Simulation summary

FeCN$_3$H$_6$S$_2$ [C2/c] by HSE06+D3 -> theoretical energy gap 2.85 eV
NiAs-type FeS [P63/mmc] by r2SCAN+rVV10 -> density 5.05 g/cm^3, energy of cohesion 4.34 eV per atom; vs experiment: density 4.83 g/cm³ (troilite, 301 K, X-ray density), cohesive energy 4.14 eV per atom (NiAs type)
Cu$_7$Hf$_2$ [C2/m], spin-paired calculation by r2SCAN -> enthalpy of formation -0.17 eV per atom
MnP-type vanadium arsenide by PBEsol -> volume 14.7 Å³/atom
chalcopyrite BeP$_2$Sn (100) by r2SCAN -> E$_{vac}$ − E$_{VBM}$ 5.50 eV
LiN$_4$Ti$_2$V [I$\bar{4}$m2], double counting: fixed, bands: pbesol, kelvin: 600 by PBEsol+DMFT at 600 K with a fixed double counting -> magnetic-ion contribution to the states at the poorer edge of the DMFT gap (0 if there is no gap or a wide band sets it) 0.00 %
Sr3La2As4 [P21/c] by r2SCAN -> volume 29.9 Å³/atom
CoInIrS$_4$ [Cm] by r2SCAN+rVV10 -> maximum magnetic moment on an individual atom 2.25 μB, μ_0M_s 0.09 T, energy gain of the FM state over the most stable alternative spin configuration -34 meV per magnetic atom
AlCaHfLaO$_6$ [P2$_1$] by r2SCAN -> volume 11.9 Å³/atom
GePtY$_2$ [Amm2] by r2SCAN -> density 8.16 g/cm^3, E$_{hull}$ (compound itself excluded from the hull) 15 meV/atom, energy of cohesion 5.63 eV per atom, N(E$_F$) 0.42 per eV per atom
Be$_3$N$_6$P$_2$Zn [P1] by r2SCAN -> enthalpy of formation -0.96 eV per atom
AuPSe4 [P-1] by rev-vdW-DF2 -> chain binding energy 127 meV/Å, excess energy of a freestanding 1D chain over the lowest-energy crystal 160 meV/Å
BiAl3O6 [P21/c] by r2SCAN+rVV10 -> theoretical minimum direct energy gap 2.73 eV
CuLa$_2$O$_6$Ti [Pmc2$_1$] by HSE06 -> volume 12.4 Å³/atom
aluminum fluoride (AlF$_3$) [P4$_2$/mnm] by r2SCAN -> volume 10.3 Å³/atom; vs experiment: AlF3 (R-3c): volume 10.90 Å³/atom (diffraction)
PdSb$_4$V$_3$ [Cmcm], j: 0.5, double counting: fixed, bands: r2scan, kelvin: 600 by r2SCAN+DMFT at 600 K with J = 0.5 eV and a fixed double counting, paramagnetic -> paramagnetic DMFT band gap 0.0 eV, largest long-time local moment (z component, paramagnetic DMFT) 0.94 μB, largest unscreened (instantaneous) local moment along one axis within DMFT 2.03 μB
CeAgSe2 [I41md] by r2SCAN -> stabilization energy of the best altermagnetic state over the best non-altermagnetic state -0.6 meV per magnetic atom
AlGe$_2$NaSe$_2$ [R3m] by r2SCAN+rVV10 -> enthalpy of formation -0.52 eV per atom
YBiCoO4(O2) [P-1] by r2SCAN+U+rVV10 -> volume 12.0 Å³/atom
CoFeP (112) [Pnma] by r2SCAN -> surface energy 1.68 J/m2
CoPd$_3$S [R$\bar{3}$c] by PBEsol -> density 10.21 g/cm^3, E$_{hull}$ (compound itself excluded from the hull) 101 meV/atom, N(E$_F$) 0.90 per eV per atom
MgMnSe$_6$Ta$_2$ [P3] by r2SCAN+rVV10 -> volume 21.8 Å³/atom
Be7B2C3 [P63mc] by r2SCANh -> theoretical energy gap 0.76 eV
rubidium ferrite (RbFeO$_2$) [P$\bar{6}$2c] by r2SCAN -> density 3.37 g/cm^3, energy of cohesion 4.53 eV per atom
Bi$_3$RbS$_5$ [Pnma] by derived from G0W0@HSE06 -> E$_g$(G0W0) − E$_g$(HSE06) 0.24 eV
BaSi(PO4)2 [C2/m] by r2SCAN -> magnetic moment per atom 0.00 μ_B/atom
Ba$_2$HfN$_5$Re [Cmcm] by r2SCAN -> density 7.28 g/cm^3, E$_{hull}$ (compound itself excluded from the hull) -14 meV/atom, energy of cohesion 5.78 eV per atom
Cu$_3$O$_5$Sn$_2$ [P4/nmm] by r2SCAN+rVV10 -> enthalpy of formation -1.00 eV per atom
CaCd$_3$Na$_4$O$_{10}$Zr$_2$ [P$\bar{1}$] by HSE06 -> theoretical energy gap 4.07 eV
Bi$_4$O$_5$S [Pcc2] by r2SCAN+rVV10 -> volume 17.4 Å³/atom
Mn$_2$NbSb (103) [I4/mmm] by r2SCAN -> surface energy 1.15 J/m2
CaHf$_2$MnSe$_6$ [P$\bar{3}$1m] by r2SCAN -> volume 26.1 Å³/atom